crystal  space group  system  functional  remark  result  experiment
Lu2NBi  P4/nmm  P = 4 GPa  HISS  -  volume per atom 21.0 Å3/atom  -
TaCoPd6  P-6m2  at the lattice parameters of TaNbPd6  DFT-r2SCAN  -  mean nearest-neighbour distance 2.737 Å; average distance from the Co site to its 12 nearest neighbors 2.780 Å  -
Sc2FeVO6  R3  ε_biax = -2.4% in the (0001) plane  PBEsol+DMFT  -  maximum long-time d-shell magnetic moment in the paramagnetic phase 4.708 μ_B; max. instantaneous d moment 4.738 μ_B  -
TaNb2MoS8  Pmm2  uniaxial [100] strain of -0.5%  HSE06+D3(BJ)  -  mean density of states in a window of roughly ±0.4 eV centred on E_F 0.362 states/eV per atom  -
RbAuH2S2  Pm  -  DFT-r2SCAN  doubtful  direction-averaged hole mass m_h (harmonic mean) 1.901 m_0  -
molybdenum trioxide (MoO3)  Cc  -  DFT-PBEsol  -  volume per atom 13.9 Å3/atom  MoO3 (Pnma): volume = 12.69 Å³/atom (diffraction)
BiAsSb2S3Te3  Pm  at the lattice parameters of ScBiSb2S3Te3  MN12-SX  -  589 nm reflectivity 53.97 %; refractive index at a wavelength of 589 nm 5.773; imaginary part of the refractive index at 589 nm 2.073; refractive index at a wavelength of 193 nm 1.010; imaginary part of the refractive index at 193 nm 1.733  -
CuAu-type NbIr  -  uniaxial [001] strain of +1%  DFT-r2SCAN  -  a-axis length 2.851 Å; c-axis lattice parameter 3.915 Å; D_calc 14.88 g/cc; mean nearest-neighbour distance 2.810 Å; min. Nb–1NN distance 2.810 Å; longest Nb bond length in the first coordination shell 2.851 Å  unstrained NbIr (L1_0, P4/mmm): density = 15.2 g/cm³; unstrained NbIr (P4/mmm): a = 2.85, c = 3.861 Å (diffraction)
LaSn2BiO6  R-3  uniaxial [11-20] strain of +0.5%  HSE06@PBE  doubtful: the k-points may have missed a band edge, or a crossing of bands  computed VBM–CBM gap 2.18 eV  -
SnSi2O6  C222  P2 ordered phase, 67% dissimilar pairs  DFT-r2SCAN  doubtful: a label or description may not fit the structure that was computed  relative energy vs. the C222 ordering with 67% heteroatomic pairs 17.71 meV/atom  -
FeMo  P4/nmm  -  DFT-r2SCAN  not the ground state  volume per atom 13.8 Å3/atom  -
Pt2CuAl  P4/mmm  -  DFT-r2SCAN  -  formation energy per atom -0.75 eV atom⁻¹  -
MoNb5Co4Ni2  Imm2  -  TM  -  mean density of states in a window of roughly ±0.4 eV centred on E_F 0.961 states/eV per atom; spin polarisation near the Fermi level 10.26 %; highest spin magnetic moment among all atomic sites 0.967 μ_B  -
Zr6GeSb2  P-6  -  DFT-r2SCAN  -  mean density of states in a window of roughly ±0.4 eV centred on E_F 0.561 states/eV per atom; relative energy vs. the P-62m ordering with 50% heteroatomic pairs 77.31 meV/atom  -
CsKSeF6  P312  -  DFT-PBEsol  -  effective mass of electrons 2.56 m_0  -
nickel disulfide (NiS2)  P63mc  -  r2SCAN+D3(BJ)  -  volume per atom 16.1 Å3/atom  NiS2 (Pa-3): volume = 15.24 Å³/atom (135 K, diffraction)
NbGeO4  Cmmm  (001)-plane biaxial strain: +2%, cell clamped out of plane  DFT-HSE06  -  computed VBM–CBM gap 0.00 eV  -
AsCl3  R-3  at 6 GPa  PET-MAD-S 1.6+D3(BJ) (machine-learned potential)  without LO-TO splitting  highest-frequency Γ mode without LO–TO splitting 386 cm⁻¹  -
Mn3Co4Ga  I4/mmm  -  DFT-r2SCAN  -  formation energy per atom -0.18 eV atom⁻¹  -
BaLi2Si  P63/mmc  -  DFT-r2SCAN  -  formation energy per atom -0.31 eV atom⁻¹  -
CrRh5  Cmmm  -  MACE-MPA-0 (machine-learned potential)  -  softest optical mode frequency at q = 0 (negative if unstable) 132.3 cm⁻¹  -
CdMnSe2  Cm  (001)-plane biaxial strain: +1.6%, cell clamped out of plane  PBE0  -  computed VBM–CBM gap 2.69 eV  -
Ba2CPNIBr  Pm  -  DFT-PBEsol  -  effective mass of electrons 1.51 m_0  -
La8Sb3As2S3  C2/m  +1% uniaxial strain along [001]  DFT-PBEsol  -  mean density of states in a window of roughly ±0.4 eV centred on E_F 0.384 states/eV per atom; total energy per atom referenced to zero strain 0.696 meV/atom; uniaxial stress σ (positive in tension) 0.771 GPa  -
full-Heusler FeCo2Ge  -  ε_biax = -2% in the (110) plane  DFT (LDA)  -  mean magnitude of the group velocity on the Fermi surface 1.891 10⁵ m/s; spin polarisation near the Fermi level -69.39 %; highest spin magnetic moment among all atomic sites 2.608 μ_B  -
In2B3N5  I-4m2  P = 2 GPa  DFT-PBEsol  -  effective mass of electrons 0.19 m_0  -
Nb5Ru  P4/mmm  ε_biax = -2% in the (001) plane  SCAN+rVV10  -  mean density of states in a window of roughly ±0.2 eV centred on E_F 0.703 states/eV per atom  -
Ba3HfZr2Sb6  C2/m  -  DFT-r2SCAN  -  mean density of states in a window of roughly ±0.4 eV centred on E_F 0.224 states/eV per atom; G_H 29.13 GPa; E_VRH 73.82 GPa; Poisson's ratio ν_H in the Hill approximation 0.267; longitudinal sound velocity v_l (polycrystalline) 3.789 km/s; polycrystalline transverse sound velocity 2.135 km/s  -
Al2TaN3O  Immm  -  HISS  -  computed VBM–CBM gap 0.00 eV  -
Cd2Sn2TeSSe2  Cm  -  rev-vdW-DF2  -  volume per atom 27.0 Å3/atom  -
Li7Mg5Ni4Ag2  Cm  ε_biax = -1% in the (001) plane  DFT-HSE06  -  computed VBM–CBM gap 0.00 eV  -
SrLi2Cu  Cmcm  -  DFT-HSE06  -  formation energy per atom -0.01 eV atom⁻¹  -